Simulation summary

| formula | symmetry | case | lab value | method | remark | result |
|---|---|---|---|---|---|---|
| WNb2Ba4O12 | R-3m, rhombohedral | - | - | HSE06 | - | minimum vertical separation between the two lowest conduction bands near the CBM (HSE06, up to 5 eV) 0.15 eV |
| Ti2Zr2C3(101) | C2/m, monoclinic | - | - | r²SCAN | on (101), O next to Ti, H to Ti and Zr | r2SCAN dissociative adsorption energy of H2O (adjacent fragments) -3.35 eV |
| Mg3Ca4H14(10-10) | P-62m, hexagonal | - | - | r²SCAN | - | surface energy per unit area 0.66 J/m2 |
| Zn2NiTi(311) | F-43m, cubic | nonmagnetic calculation | - | r²SCAN | - | surface energy per unit area 1.93 J/m2 |
| Nb3BiO9 | P21/m, monoclinic | - | - | r²SCAN | - | bulk modulus K 117 GPa |
| GdMoB4 | Pbam | - | - | r²SCAN | the magnetic order is undecided | highest magnetic moment on any atom 6.97 μB; saturation magnetization 1.27 T; min(E_non-FM) − EFM 0.0 meV per magnetic atom |
| ZrSiO4 (zirconium orthosilicate) | I41/amd, tetragonal | (310) surface | - | r2SCAN+rVV10 | - | surface energy per unit area 1.52 J/m2 |
| AlGaO2 | R-3m, rhombohedral | - | - | r2SCAN+rVV10 | - | equilibrium crystal shape (ECS) elongation 1; flatness of the minimum-surface-energy crystal shape 1.504; relative area of the most exposed facet family in the Wulff construction 31 %; surface energy weighted by Wulff facet area fractions 1.44 J/m2; formation energy E_f of 5 nm NPs -2.342 eV atom⁻¹; sphericity of the equilibrium crystal shape 0.88 |
| Ta4NbGe3 | I4/mcm | - | - | r²SCAN | - | net spin moment 0.00 μ_B/atom |
| beta-zirconium nitride bromide(0001) | - | - | - | r2SCAN+D4 | - | surface energy per unit area 0.10 J/m2 |
| 27R-silicon carbide | - | - | volume 10.34 Å³/atom (27-layer polytype, diffraction) | r²SCAN | - | volume 10.3 Å³ per atom |
| Cr2C (dichromium carbide) | Pnnm, orthorhombic | nonmagnetic calculation | - | r²SCAN | - | volume 9.6 Å³ per atom |
| Ga2ZnSiAs4 | I-42m, tetragonal | - | - | r2SCAN+rVV10 | - | shear modulus G 48 GPa; elastic modulus (E) 120 GPa |
| Ga2Mn6C | P4/mmm, tetragonal | - | - | r²SCAN | - | shear modulus G 67 GPa; elastic modulus (E) 164 GPa |
| Pt6MnSb | Fm-3m, cubic | - | - | r²SCAN | - | formation energy -0.35 eV atom⁻¹ |
| LaGeS3 | P21/c | - | - | r²SCAN | - | net spin moment 0.00 μ_B/atom |